trigonal Hf1 Te6 Ti2 in P-31c, trigonal | DFT-LDA | density of states within about 0.4 eV of the Fermi energy 0.514 states/eV per atom
SnGePb4 in Cm, -3% uniaxial strain along [010] | OFR2 | density of states within about 0.2 eV of the Fermi energy 0.221 states/eV per atom
rhombohedral Ag1 Cu2 Ni3 Sb2 in R3m, rhombohedral | DFT (PBEsol) | formation energy from the elements 0.0 eV atom⁻¹
monoclinic Pt1 S3 Se1 V1 in Pm, monoclinic, in the unit cell of SnPtS3Se | r²SCAN+rVV10 | net magnetic moment μ 0.2 μB/atom
VCd in P21/m | DFT (PBEsol) | formation energy from the elements 0.2 eV atom⁻¹
LaZrN2 in R-3m, +2.25% biaxial strain in the (0001) plane | r2SCAN meta-GGA | density of states within about 0.2 eV of the Fermi energy 0.262 states/eV per atom | Fermi-surface average of vF 7.553 10⁵ m/s | strain energy per atom 13.78 meV atom⁻¹ | half-trace of the in-plane stress tensor (compression negative) 6.740 GPa
tetragonal Np1 S2 in P4/nmm, tetragonal | HSE06 hybrid DFT | density of states within about 0.2 eV of the Fermi energy 0.264 states/eV per atom | spin polarization ratio near the Fermi energy 44.70 % | highest spin magnetic moment among all atomic sites 3.515 Bohr magnetons
AlB2-type TiB2 in P6/mmm, hexagonal | DFT (PBEsol) | atomic volume 8 A^3/atom [measured: volume 8.59 Å³/atom (diffraction)]
NbMo2CrN4 in P3m1, P3m1 order with 4% unlike pairs | r2SCAN meta-GGA | atomic volume 10 A^3/atom
monoclinic Po1 S2 Sn6 Te3 in C2/m, monoclinic, +2.25% axial strain in the [010] direction | r2SCAN meta-GGA | atomic volume 31 A^3/atom
tetragonal Cr5 Ir1 in P4/mmm, tetragonal | DFT (PBEsol) | atomic volume 12 A^3/atom
trigonal As2 Ba2 Sr1 in P-3m1, trigonal | r2SCAN meta-GGA | ρ 4.645 g/cm³ | mean distance to the closest neighbouring atom 3.277 angstrom | lattice parameter a 5.460 angstrom | c 7.092 angstrom | Ba-site bond length averaged over the 4 nearest neighbours 3.288 angstrom